Crystal, Symmetry, Case, Functional, Remark, Result, lab value
Ba₂O₆Xe, "P-3m1, trigonal", -, r²SCAN+rVV10, -, B0 81 GPa, -
Hg₂InSr, "Fm-3m, cubic", (110)-oriented surface, DFT-r2SCAN, "on (110), C next to Sr, O to In and Sr", energy barrier for dissociating gaseous CO₂ on the surface (r²SCAN) 0.87 eV; energy barrier for CO₂ dissociation from the molecularly adsorbed state (r²SCAN) 1.63 eV; ETS for CO₂ dissociation in r2SCAN 0.87 eV; r2SCAN final-state (FS) energy of CO₂ split into neighbouring adsorbates 0.44 eV, -
CuS₁₆Sc₃₁Se₃₂, "C2/m, monoclinic", (010)-oriented surface, DFT-r2SCAN, -, surface formation energy 0.48 J m-2, -
La23PdO24(O2)12, Pm, -, DFT-r2SCAN, -, cell volume per atom 15.5 Å3/atom, -
Zn23SnMo8N32, Cm, -, r²SCANh, -, calculated electronic band gap Eg with SOC included 1.55 eV; ρ 6.01 g/cm^3; formation energy with respect to competing phases 33 meV atom⁻¹, -
CsP₃Si₁₃, "Pmmn, orthorhombic", -, "a learned potential, on slabs that it relaxed and DFT didn't", -, "area-weighted surface energy of the Wulff shape (MLIP-relaxed slabs, no DFT relaxation) 0.68 J m-2; area fraction of the dominant facet family in the Wulff shape (MLIP-relaxed slabs, no DFT relaxation) 65 %; equilibrium morphology flatness from MLFF-optimised slabs without DFT re-optimisation 3.4; elongation of the equilibrium crystal shape from slabs relaxed with a machine-learned potential rather than DFT 1.07; Wulff shape sphericity (MLIP-relaxed slabs, no DFT relaxation) 0.70", -
α-IrSn₄, -, treated as non-magnetic, DFT-r2SCAN, -, cell volume per atom 23.3 Å3/atom, IrSn4 (I41/acd): volume 22.66 Å³/atom (diffraction)
LiSn4Se8, R-3m, -, DFT-r2SCAN, -, net magnetization 0.00 Bohr magnetons per atom, -
CsLa7Ge3Te5, P21/m, -, DFT-r2SCAN, -, net magnetization 0.00 Bohr magnetons per atom, -
W2Ni7Pd, C2/m, -, DFT-r2SCAN, -, enthalpy of formation -0.03 eV per atom, -
CdO₆Sn₂Zn, "R-3, rhombohedral", -, DFT-r2SCAN, -, B0 158 GPa, -
Ba₄Na₃OSi, "I4/mcm, tetragonal", face: (0 0 1), "r²SCAN+rVV10, with faces that a learned potential relaxed and DFT didn't", -, E_form of a 5 nm particle from MLFF-relaxed slabs not re-relaxed in DFT -0.637 eV per atom, -